Calculated properties

PBE+rVV10L predicts that sudburyite (PdSb) (biaxial ε∥ = +2%, (0001) plane) has a cell volume per atom of 21.2 Å³/atom. In experiments on unstrained PdSb (P63/mmc), the volume is 20.10 Å³/atom (diffraction). DFT-PBE predicts that cubic K4ClF3 [Pm-3m, No. 221] has a compression modulus of 23 GPa. PW91 predicts that rhombohedral Y2B [R-3m, No. 166] has a D(E) averaged from about 0.2 eV below to about 0.2 eV above EF of 1.744 states/eV per atom and a Fermi velocity averaged over the Fermi surface of 1.670 10⁵ m/s. PET-OMAD-S (machine-learned potential) gives L21 ZrPd2Al an enthalpy of formation of -0.82 eV/atom. AM05 gives tetragonal YGaN2 [P-4m2, No. 115] (5 GPa) a cell volume per atom of 14.0 Å³/atom. PET-OMat-S (machine-learned potential) predicts that trigonal TiMoC [P3m1, No. 156] (remark: doubtful: the cell is unstable against strain in DFT) has a shear modulus (VRH average) of 87.70 GPa, a Hill-averaged Young's modulus of 231.0 GPa, a C11 of 396.7 GPa, a C12 of 121.3 GPa, a C13 of 122.0 GPa and a C33 of 368.2 GPa. HSE06@PBE gives Ca3PCl3 perovskite (biaxial ε∥ = +1.5%, (001) plane) a calculated lowest direct bandgap of 2.901 eV. DFT-PBEsol predicts that ZnAgSb [F-43m] has a compression modulus of 77 GPa. DFT-PBEsol predicts that zinc-blende ZnSe [F-43m, No. 216] has a me* of 0.09 mₑ. When ZnSe (F-43m) is measured, the electron mass is 0.141 m_e (cyclotron mass at 117 meV photon energy, cyclotron resonance). DFT-PBEsol predicts that beta-Sn [I41/amd] (at 1 GPa) has an in-plane ρλ product of 7.740 10⁻¹⁶ Ω m² and a ρ × λ parallel to the c axis of 9.107 10⁻¹⁶ Ω m². PET-OMat-S (machine-learned potential) predicts that hexagonal Ni3Pd [P63/mmc, No. 194] has a cell volume per atom of 12.0 Å³/atom. PET-OMAD-S (machine-learned potential) predicts that tetragonal ordered Ga0.75Al0.25As [P-4m2, No. 115] has a cell volume per atom of 22.8 Å³/atom. optB88-vdW predicts that rock-salt NaCl [Fm-3m] (+0.75% biaxial strain in the (001) plane) (remark: without LO-TO splitting) has a maximum zone-center phonon frequency (no LO-TO splitting) of 182 cm⁻¹. In the lab, NaCl (Fm-3m) shows a highest zone-centre phonon of 164 cm⁻¹ (film, far-infrared transmission). DFT-PBEsol predicts that Li3Ga2 [R-3m] (+1.8% shear strain between [0001] and [11-20]) has an average nearest-neighbor distance of 2.625 angstrom, a shortest Li–neighbor distance in the first coordination shell of 2.617 angstrom and a longest Li–X distance (X = first-shell neighbor) of 3.170 angstrom. revPBE gives tetragonal CdZn2S3 [I-4m2, No. 119] (remark: doubtful: it includes the strain energy of another functional's geometry) an enthalpy of formation of -0.69 eV/atom. DFT-PBEsol predicts that γ-MoC [P-6m2, No. 187] has a D(E) averaged from about 0.4 eV below to about 0.4 eV above EF of 0.224 states/eV per atom, a direction-averaged Drude plasma frequency of 4.293 eV, a ħω_p,ab of 4.447 eV, a Drude ħω_p (c-axis component) of 3.967 eV, a product of resistivity and electron mean free path, averaged over directions of 16.09 10⁻¹⁶ Ω m² and an in-plane ρλ product of 15.16 10⁻¹⁶ Ω m². DFT-PBEsol predicts that Li2CaGeO4 [I-42m] (+4.5% biaxial strain in the (001) plane) has a polycrystalline shear wave velocity of 3.641 km s⁻¹ and a Debye temperature from elastic constants of 537.6 K. DFT-r2SCAN predicts that A15 Nb3Ga has a cell volume per atom of 17.2 Å³/atom. When it is measured, the volume is 17.21 Å³/atom (diffraction). DFT-PBEsol gives rock-salt RbF a Poisson's ratio (Voigt–Reuss–Hill average) of 0.287, a longitudinal wave velocity of the polycrystalline aggregate of 3.537 km s⁻¹, a polycrystalline shear wave velocity of 1.932 km s⁻¹ and a Debye temperature from elastic constants of 228.7 K. In experiments on it, the Poisson's ratio is 0.276 (298.15 K), the longitudinal speed of sound is 3.42 km/s (rock salt, polycrystal), the transverse speed of sound is 1.828 km/s (rock salt, 295 K, Hill average of single-crystal constants, ultrasonic pulse) and the Debye temperature is 228 K. DFT-PBE predicts that zinc-blende AlP [F-43m, No. 216] (biaxial ε∥ = -1.5%, (001) plane) has a cell volume per atom of 20.6 Å³/atom. DFT-PBE gives cubic ZnTe [F-43m, No. 216] a me* of 0.08 mₑ. When it is measured, the electron mass is 0.12 m_e (weighted average over directions). PET-OMAD-S (machine-learned potential) predicts that Cd2SeS [Cm] has a cell volume per atom of 26.4 Å³/atom. DFT-PBEsol gives zinc-blende InP [F-43m] a lattice parameter a of 5.878 angstrom, a ρ_calc of 4.768 g cm⁻³ and an average nearest-neighbor distance of 2.545 angstrom. Measurements on InP (F-43m) find a = 5.869 Å (300 K, Debye-Scherrer powder XRD) and a density of 4787 kg/m³ (cubic -43m). rSCAN predicts that cubic Pd [Fm-3m, No. 225] has a D(E) averaged from about 0.2 eV below to about 0.2 eV above EF of 2.017 states/eV per atom and a Fermi velocity averaged over the Fermi surface of 2.991 10⁵ m/s.